Calculated properties

Q: What does vdW-DF-C09 give for NiCu (Pm-3m)?
A: The total magnetic moment per atom is 0.09 μB/atom.

Task: estimate the r²SCAN result for CsKPtCl₃Br₃ (#160).
Answer: formation energy per atom -1.39 eV/atom

Q: What does rev-vdW-DF2 give for ordered W₀.₇₅Mo₀.₂₅SeTe (#6)?
A: The shortest Se nearest-neighbour distance is 2.541 angstrom and the longest Se bond length in the first coordination shell is 2.563 angstrom.

Q: What does LDA+SOC give for ZrN (#194) (remark: doubtful)?
A: The ⟨vF⟩ is 4.758 10⁵ m/s.

Q: What does PBEsol give for CoAl₃ (#221)?
A: The cell length a is 3.760 angstrom, the theoretical density is 4.369 g/cm³, the average nearest-neighbor distance is 2.659 angstrom, the shortest Co nearest-neighbour distance is 2.659 angstrom and the longest Co bond length in the first coordination shell is 2.659 angstrom.

Task: estimate the PW91 result for CoAgInSb (Pmn21).
Answer: DOS within ~0.2 eV of EF 0.634 states/eV per atom

Task: estimate the PET-OMAD-S (machine-learned potential) result for rutile TiO₂ (+1.2% uniaxial strain along [001]).
Answer: atomic volume 10.4 Å³ per atom
Measurements on unstrained TiO2 (P42/mnm) find a volume of 10.40 Å³/atom (diffraction).

Task: estimate the PBE+D3(BJ) result for CdBiO₂Cl (#11) (-0.5% uniaxial strain along [001]).
Answer: longest Cl bond length in the first coordination shell 2.535 angstrom and average strain perpendicular to the loading direction 0.197 %

Task: estimate the LDA (VWN) result for InTlSe₂ (#140) (+1.5% biaxial strain in the (001) plane).
Answer: computed E_gap 0.00 eV
Experiment gives unstrained InTlSe2 (I4/mcm) a band gap of 1.12 eV (thermal gap from electrical transport).

Q: What does EAM (force field) give for cubic Laves phase Au₂Pb (+2.4% biaxial strain in the (110) plane)?
A: The lowest optical-branch frequency at the BZ center (negative for an imaginary mode) is 41.23 cm^-1.

Q: What does rVV10 give for SnPtTe4 (P-3m1)?
A: The formation energy per atom is -0.23 eV/atom.

Task: estimate the PBEsol result for ordered Hg₀.₅Zn₀.₅S (#156) (+1% biaxial strain in the (10-10) plane, other dimensions held).
Answer: elastic strain energy 1.935 meV/atom and average in-plane stress (tensile positive) 1.515 GPa

Q: What does MACE-MPA-0 (machine-learned potential) give for BaSrTi2O6 (Fm-3m) (+1.5% biaxial strain in the (111) plane)?
A: The atomic volume is 13.0 Å³ per atom.

Q: What does PBEsol give for HfVNi₂ (#123) (remark: without LO-TO splitting)?
A: The highest optical phonon frequency at Γ is 235 cm^-1.

Task: estimate the RPBE result for CsRbCd2F6 (Fm-3m) (-2% uniaxial strain along [111]).
Answer: average electron effective mass 0.43 mₑ

Q: What does PBE give for KSrHfBiO₆ (#216) (-0.75% biaxial strain in the (111) plane)?
A: The cell length a is 8.325 angstrom, the theoretical density is 7.025 g/cm³, the average nearest-neighbor distance is 2.235 angstrom, the shortest Sr nearest-neighbour distance is 2.892 angstrom, the longest Sr bond length in the first coordination shell is 3.023 angstrom and the perpendicular strain ε⊥ along the (111) normal is 0.628 %.

Task: estimate the PW91 result for BeY₃PS₄ (#215).
Answer: atomic volume 22.5 Å³ per atom

Q: What does r²SCAN give for Sr₂HfRuO₆ (#123) (at 10 GPa)?
A: The atomic volume is 12.4 Å³ per atom.

Q: What does PBEsol give for In₃P₂Sb (#44) (on the lattice of In3As2Sb)?
A: The G_VRH is 26.47 GPa, the aggregate Young's modulus Y (VRH) is 64.98 GPa, the polycrystalline Poisson's ratio ν (Hill average) is 0.228, the longitudinal sound velocity vl (polycrystalline) is 3.941 km/s, the polycrystalline transverse sound velocity is 2.341 km/s and the Debye temperature derived from elastic moduli is 247.6 K.

Task: estimate the LDA result for Re₃B (#63).
Answer: DOS within ~0.2 eV of EF 0.570 states/eV per atom

Q: What does PBEsol give for MgZnSi2O6 (R3)?
A: The Debye temperature derived from elastic moduli is 758.0 K.

Task: estimate the GFN1-xTB (tight binding) result for Si4Ge3C (P-43m) (-1.5% biaxial strain in the (001) plane).
Answer: DOS at EF 0.119 states/eV per atom, elastic strain energy 3.965 meV/atom and average in-plane stress (tensile positive) -2.168 GPa

Q: What does HSE06 give for Cd₂Hg₃ZnTe₆ (#156) (P3m1 order with 40% unlike pairs) (remark: doubtful: it includes the strain energy of another functional's geometry)?
A: The energy relative to the P3m1 ordering with 20% unlike pairs is 1.127 meV/atom.

Q: What does AM05 give for NaNbO₃ (#38)?
A: The computed E_gap is 2.13 eV.
Experiment gives NaNbO3 (perovskite, Pbcm) a band gap of 3.3 eV.

Task: estimate the RPBE result for WCrO₄ (#65) (+0.5% uniaxial strain along [001]).
Answer: total magnetic moment per atom 0.00 μB/atom

Q: What does r²SCAN give for Mn3PtO (P-4m2)?
A: The formation energy per atom is -0.95 eV/atom.

Q: What does optB88-vdW give for AuSn3 (P4/mmm) (remark: doubtful)?
A: The DOS within ~0.2 eV of EF is 0.582 states/eV per atom and the ⟨vF⟩ is 7.954 10⁵ m/s.

Q: What does PBE give for PbZnS2 (R-3m)?
A: The cell length a is 3.895 angstrom, the c lattice constant is 19.57 angstrom, the theoretical density is 6.521 g/cm³ and the average nearest-neighbor distance is 2.703 angstrom.

Task: estimate the SevenNet-0 (machine-learned potential) result for a 2D slab of ZrNCl (-0.75% uniaxial strain in its plane, at right angles to a shortest lattice vector).
Answer: elastic strain energy 0.319 meV/atom and in-plane uniaxial stress (+ tensile, − compressive) -0.702 N/m

Q: What does r²SCAN give for ordered W₀.₁₂₅Mo₀.₈₇₅N (#156) (+0.5% biaxial strain in the (0001) plane)?
A: The atomic volume is 10.1 Å³ per atom.

Task: estimate the PET-OMat-S (machine-learned potential) result for delta′-Ti₂N (-1.5% biaxial strain in the (100) plane).
Answer: elastic strain energy 6.454 meV/atom and average in-plane stress (tensile positive) -5.537 GPa

Q: What does PBEsol give for Cu3Au-type Ni₃Pt?
A: The total magnetic moment per atom is 0.63 μB/atom.
When it is measured, the saturation moment per atom is 0.38 μB (Cu3Au type (L1_2), ordered, annealed, ordered; extrapolated to 0 K).